First-principles data

* Au2AgTeSe3Br (Cm, monoclinic): r²SCAN ΔHf -0.1 eV/atom
* intermetallic Ag2Au3Zn (P4/mmm, tetragonal): PET-OMat-S (machine-learned potential) elastic modulus C44 38.34 GPa, Poisson's ratio from the Hill-averaged bulk and shear moduli 0.410, isotropic aggregate VP 3.155 km s⁻¹, vt (polycrystal) 1.235 km s⁻¹, θD from the mean sound velocity 161.1 K
* W2Mo2Se7S (Cm, monoclinic): LDA theoretical electronic band gap 0.8 eV
* GaBaBO3F2 (P6_3/m, hexagonal): r2SCAN+D4 ΔHf -3.1 eV/atom
* ordered ScTe0.5S0.5 (R-3m, rhombohedral), keeping the Y2TeS lattice: r²SCAN DOS within ~0.2 eV of EF 0.533 states/eV per atom, Fermi-surface average of vF 2.344 10⁵ m/s, Drude ħω_p (rms average over x, y and z) 1.606 eV, free-carrier plasma energy in the ab plane 1.902 eV, product of resistivity and electron mean free path, averaged over directions 65.50 10⁻¹⁶ Ω m², ρλ perpendicular to the c-axis 46.83 10⁻¹⁶ Ω m²
* intermetallic MgScZr (I4mm, tetragonal): GGA-PBEsol DOS within ~0.2 eV of EF 0.795 states/eV per atom, Fermi-surface average of vF 2.789 10⁵ m/s, Voigt–Reuss–Hill shear modulus 33.51 GPa, VRH-averaged elastic modulus E 84.94 GPa, elastic modulus C11 108.2 GPa, elastic modulus C12 31.09 GPa
* ordered Ga0.5Al0.5N (P4/nmm, tetragonal), strained +4.5% in shear between [110] and [001]: LDA E(ε) − E(0) 14.55 meV/atom, τ_shear 11.81 GPa
* BiTeF (P6_3mc, hexagonal): PBEsol+SOC average electron effective mass 0.28 m₀
* CaMgVI6 (P312): vdW-DF2 highest zone-center phonon frequency of the computed cell 201.3 cm^-1, maximum spin magnetic moment on a single atom 2.623 μ_B, mixing energy relative to Mg2VI6 and Ca2VI6 in the P-31m structure 4.376 meV/atom
* K2S2O5 (P21/m), -2.25% biaxial strain in the (001) plane: HSE lattice parameter a 6.836 Å, lattice parameter b 6.055 Å, cell parameter along the c axis 8.000 Å, crystallographic density Dx 2.262 g/cm^3, average nearest-neighbour interatomic distance 1.755 Å, minimum distance from K to its nearest neighbors 2.672 Å [observed: K2S2O5 (P21/m): a = 6.921, b = 6.16, c = 7.537 Å (single crystal, 298 K, single-crystal X-ray diffraction, on the paper's own axes); unstrained K2S2O5 (K0_1 type, P21/m): density = 2.34 g/cm³]
* In5AuS4Se4 (P-42m, tetragonal): EV93 (remark: doubtful) hole eff. mass (directional harmonic avg.) 1.046 m₀
* In2MgSeSTe2 (P1, triclinic): GGA-PBEsol (remark: doubtful) mean high-frequency relative permittivity 7.890, n∞ (orientational average) 2.809